Crystal; Space group; System; Method; Remark; Result; measured
orthorhombic ScYSi2; Amm2, no. 38; -; HSE06; -; enthalpy of formation -0.89 eV atom⁻¹; -
rhombohedral Zn3MgS2Te2; R3m, no. 160; -; PET-OMAD-S+D3(BJ) (machine-learned potential); -; enthalpy of formation -0.60 eV atom⁻¹; -
rhombohedral ZnMg3SeTe3; R3m, no. 160; -; PET-OMAD-S (machine-learned potential); -; bulk elastic modulus 40 GPa; -
orthorhombic TiSi3O8; Cmmm, no. 65; -; HSE06; -; calculated VBM–CBM gap 3.61 eV; -
rhombohedral GaTa2Ge; R3m, no. 160; -; rev-vdW-DF2; without LO-TO splitting; maximum zone-center phonon frequency (no LO-TO splitting) 239 cm⁻¹; -
monoclinic Au2K6IBr3; C2, no. 5; -; MS-B86bl; doubtful: it includes the strain energy of another functional's geometry; enthalpy of formation -1.20 eV atom⁻¹; -
cubic Pt3NiSi8; Pm-3m, no. 221; -; PBEsol; -; "N(E) within ~0.4 eV of E_F 0.338 states/eV per atom; ω_max(Γ) of the simulation cell 409.1 cm⁻¹"; -
cubic LuSrBaAsO6; F-43m, no. 216; -; LDA; -; enthalpy of formation -2.94 eV atom⁻¹; -
monoclinic BiAl2SbTe4; P2/m, no. 10; in the Al2BiAsTe4 lattice; PBEsol; without LO-TO splitting; maximum zone-center phonon frequency (no LO-TO splitting) 243 cm⁻¹; -
monoclinic PdBaS2O6; C2/c, no. 15; in the BaPdSe2O6 lattice; LDA; -; calculated VBM–CBM gap 0.86 eV; -
Sn2ZnSSe2; P3m1; -; PET-MAD-S 1.6 (machine-learned potential); -; enthalpy of formation -0.47 eV atom⁻¹; -
hexagonal Cu2SrMg; P6_3/mmc, no. 194; in the MgLaCu2 lattice; r2SCAN; -; "average nearest-neighbor distance 2.705 Å; ⟨d_NN⟩ (Sr site, 14-fold coordination) 3.289 Å"; -
PbO; Pnma; -3% biaxial strain in the (100) plane, other dimensions held; rVV10; -; calculated smallest direct gap 1.510 eV; unstrained PbO (P4/nmm): smallest direct gap = 2.84 eV (300 K, optical absorption)
tetragonal Ta2Si3C4Ge; I-4m2, no. 119; -4.5% (110) biaxial strain, out-of-plane dimension fixed; PET-OMat-S (machine-learned potential); -; "E_strained − E_unstrained 65.25 meV per atom; average in-plane stress (σ_xx + σ_yy)/2 (tensile > 0) -18.68 GPa"; -
tetragonal Na2RbSbO4; I-42m, no. 121; +3% (001) biaxial strain, out-of-plane dimension fixed; r2SCAN+D3(BJ); -; low-frequency dielectric constant 6.7; -
CdY4Zn2Al; R-3m; -; SG4; -; N(E) within ~0.2 eV of E_F 0.879 states/eV per atom; -
tetragonal InAgAu; P4/nmm, no. 129; -; r2SCAN+SOC; -; enthalpy of formation -0.11 eV atom⁻¹; -
Cr2AlB; P63/mmc; -0.8% uniaxial strain along [11-20]; r2SCAN; -; calculated VBM–CBM gap 0.00 eV; -
Au3ZnAl2; P4/mmm; on the lattice of Ni3ZnAl2; r2SCAN; -; ρ × λ parallel to the c axis 9.784 10⁻¹⁶ Ω m²; -
In4Ga2AlAsSb6; Cm; -; r2SCAN; -; "ω_max(Γ) of the simulation cell 308.5 cm⁻¹; excess enthalpy over a mechanical mixture of Imm2 Ga6AlAsSb6 and Imm2 In6AlAsSb6 6.666 meV per atom"; -
monoclinic Al2Sr3P4; C2/c, no. 15; -; r2SCAN; -; calculated VBM–CBM gap 1.63 eV; -
tetragonal AgMnSc2C; P4/mmm, no. 123; +0.5% uniaxial deformation along [001]; HSE06; -; calculated VBM–CBM gap 0.00 eV; -
orthorhombic AlNi5; Cmmm, no. 65; -4.5% uniaxial deformation along [001]; MACE-MPA-0 (machine-learned potential); -; mean atomic volume 11.1 Å³ per atom; -
hexagonal InScTe2; P6_3/mmc, no. 194; -; MACE-MPA-0 (machine-learned potential); -; lowest zone-centre optic mode frequency (negative when imaginary) 31.62 cm⁻¹; -